r²SCAN+D4 predicts that CZSiS (Pmn2₁) has an enthalpy of formation of -0.69 eV/atom.

Experimentally, BaMnO3 (P63/mmc) has a volume of 13.54 Å³/atom (diffraction). SCAN predicts that barium manganese trioxide (P6₃mc) has a volume of 13.5 Å³/atom.